Computed values

r2SCAN50 predicts that orthorhombic InS (Pnnm) (+0.5% uniaxial strain along [001]) has a theoretical smallest direct gap of 4.965 eV. Experiment gives unstrained InS (orthorhombic, Pnnm) a smallest direct gap of 2.58 eV (single crystal, 10 K, optical absorption).

EAM (force field) predicts that Ti2Cu3 (I4/mmm) (+1% biaxial strain in the (001) plane) has an energy relative to the unstrained cell of 0.406 meV/atom and a mean in-plane stress, positive in tension of 0.517 GPa.

MACE-MPA-0 (machine-learned potential) gives orthorhombic Hf5CrMn6 (Immm) a shear modulus (Hill average) of 66.92 GPa, a Young's modulus (Hill average) of 170.5 GPa, a Poisson's ratio (Hill average) of 0.274, a longitudinal speed of sound in a polycrystal of 4.285 km/s, a transverse speed of sound in a polycrystal of 2.392 km/s and an elastic Debye temperature of 321.0 K.

evGW@r2SCAN gives triclinic Si4AsN3O2 (P1) (P1 order with 54% unlike pairs) a theoretical band gap of 5.42 eV.

rev-vdW-DF2 predicts that trigonal HfZrVS6 (P312) has a net magnetic moment of 0.11 μB per atom.

PBEsol predicts that Ni2AgSn2 (P3m1) has a density of states within about 0.2 eV of the Fermi level of 0.360 states/eV per atom.

r²SCAN predicts that rhombohedral CaSiH6 (R-3) has a formation energy of -0.19 eV per atom.

r2SCAN+D3(BJ) predicts that C16H48Ge4Al2P2 (P-1) has a volume of 9.9 Å³ per atom.